{"compound": "KCaPO4", "space_group": "P21/c", "method": "DSH", "theoretical band-gap energy [eV]": 8.84}
{"compound": "Ba2BiTaO6", "space_group": "Pmm2", "system": "-3% uniaxial strain along [010]", "method": "HSE06@PBE", "theoretical band-gap energy [eV]": 2.99, "expt.": "Ba2BiTaO6 (R-3): band gap = 3.2 eV (film, 40 nm, optical absorption)"}
{"compound": "SnHf₄S₄Se₆", "space_group": "P3m1", "method": "LC-ωPBE", "theoretical band-gap energy [eV]": 5.47}
{"compound": "Ga₂ZnAg₂S₅", "space_group": "Cm", "system": "-1% biaxial strain parallel to (001)", "method": "WC", "theoretical band-gap energy [eV]": 0.60}
{"compound": "Pd₂IrGe₄", "space_group": "P-1", "system": "ε_[001] = -1%, uniaxial", "method": "DFT (LDA)", "theoretical band-gap energy [eV]": 0.00}
{"compound": "In₂La", "space_group": "Cmmm", "system": "lattice fixed to that of CeIn₂", "method": "DFT-HSE06", "theoretical band-gap energy [eV]": 0.00}
{"compound": "NiPt₂Zr", "space_group": "I4/mmm", "method": "DFT-HSE06", "theoretical band-gap energy [eV]": 0.00}
{"compound": "Co₆Mn₃CrNb₂", "space_group": "C2/m", "method": "DFT-HSE06", "theoretical band-gap energy [eV]": 0.00}